Calculated properties

Formula & Space group & System & measured & Method & Remark & Result \\
\hline
PbMn2F6 & P-31m & spins ferromagnetic & - & LDA+U & - & max. atomic spin moment m_s 4.533 μ_B \\
VMo₂Se₂Te₄ & P3m1, #156 & - & - & r2SCAN+rVV10 & - & max. atomic spin moment m_s 1.262 μ_B \\
titanium zirconium molybdenum sulfide (Ti₂ZrMoS₈) & P2/m, #10 & - & - & HSEsol & - & max. atomic spin moment m_s 1.208 μ_B \\
NdPd2Sn2 & I4/mmm & -3% uniaxial strain along [100], other dimensions held & - & DFT (PBEsol) & - & max. atomic spin moment m_s 3.165 μ_B; strain-induced change in total energy 6.262 meV atom⁻¹; uniaxial normal stress (compression negative) -3.165 GPa \\
VSn2PtS8 & P2/m & -1.2% uniaxial strain along [100] & - & hybrid DFT (HSE06) & doubtful: the cells may be in different spin or electronic states, so their differences needn't come from the stated change & max. atomic spin moment m_s 1.124 μ_B \\
silver iron tin selenide (AgFeSnSe₄) & Imma, #74 & -1% biaxial strain in the (001) plane & - & hybrid DFT (HSE06) & - & max. atomic spin moment m_s 1.347 μ_B \\
Cr₂OTeI₂ & Pmmn, #59 & at 1 GPa & - & rVV10 & doubtful & max. atomic spin moment m_s 1.994 μ_B \\
SrMnSn & P4/nmm & at 0.5 GPa & - & hybrid DFT (HSE06) & - & max. atomic spin moment m_s 4.321 μ_B \\
GdVO4 & I41/amd & +1.5% uniaxial strain along [110] & - & DFT (r2SCAN) & - & max. atomic spin moment m_s 6.750 μ_B \\
chromium hafnium tantalum carbide (Cr₃Hf₂Ta₃C₈) & P2/m, #10 & +1.5% uniaxial strain along [001] & - & DFT (PBEsol) & - & max. atomic spin moment m_s 1.652 μ_B; uniaxial normal stress (compression negative) 6.496 GPa \\
Np4O4IBr3 & I4mm & - & - & rev-vdW-DF2 & - & max. atomic spin moment m_s 3.909 μ_B \\
FeSrBaSbO₆ & F-43m, #216 & - & - & mBEEF & - & max. atomic spin moment m_s 4.126 μ_B \\
C₄H₁₂Br₄CuN₂ & C2/c, #15 & at 6 GPa & - & PBEsol+D3(BJ) & - & max. atomic spin moment m_s 0.404 μ_B \\
bismuth thallium iron oxide (BiTl₂FeO₆) & P1, #1 & spins 120° spiral & - & hybrid DFT (HSE06) & - & max. atomic spin moment m_s 4.003 μ_B; ΔE vs. the FM-start solution -9.913 meV per Fe atom \\
spinel nickel germanate & - & at 5 GPa & Ni2GeO4 (spinel, Fd-3m) at ambient pressure: ordered moment 2.2 μB (for Ni, neutron diffraction) & WC & - & max. atomic spin moment m_s 1.572 μ_B \\
rubidium nickel cobalt oxide (Rb₄NiCo₂O₆) & P-1, #2 & - & - & DFT (r2SCAN) & - & max. atomic spin moment m_s 1.690 μ_B \\
calcium chromium bromide (CaCrBr₆) & R-3, #148 & - & - & DFT (PBEsol) & doubtful: two programs disagree under PBEsol & max. atomic spin moment m_s 2.415 μ_B \\
HNiOCl & Cm, #8 & spins parallel & - & DFT (PBEsol) & - & max. atomic spin moment m_s 1.502 μ_B \\
MnCu₂SiS₃Se & Cm, #8 & at 5 GPa & - & DFT (r2SCAN) & - & max. atomic spin moment m_s 4.290 μ_B \\
cubic dimanganese trioxide & - & - & Mn2O3 (Pbca): ordered moment 3.3 μB (for Mn, 2 K, neutron powder diffraction) & DFT (LDA) & - & max. atomic spin moment m_s 3.450 μ_B \\
iron nickel titanium oxide (FeNiTi₂O₆) & R3, #146 & - & - & SCAN+rVV10 & - & max. atomic spin moment m_s 3.680 μ_B \\
strontium iron copper oxide (Sr₂FeCuO₄) & C2/m, #12 & at 4.5 GPa & - & DFT (r2SCAN) & - & max. atomic spin moment m_s 2.595 μ_B \\
RbCr5S8 & C2/m & - & - & mTASK & - & max. atomic spin moment m_s 3.412 μ_B \\
C6H6Cl6FeO9Ru2 & P-1 & - & - & r2SCAN+rVV10 & - & max. atomic spin moment m_s 3.504 μ_B \\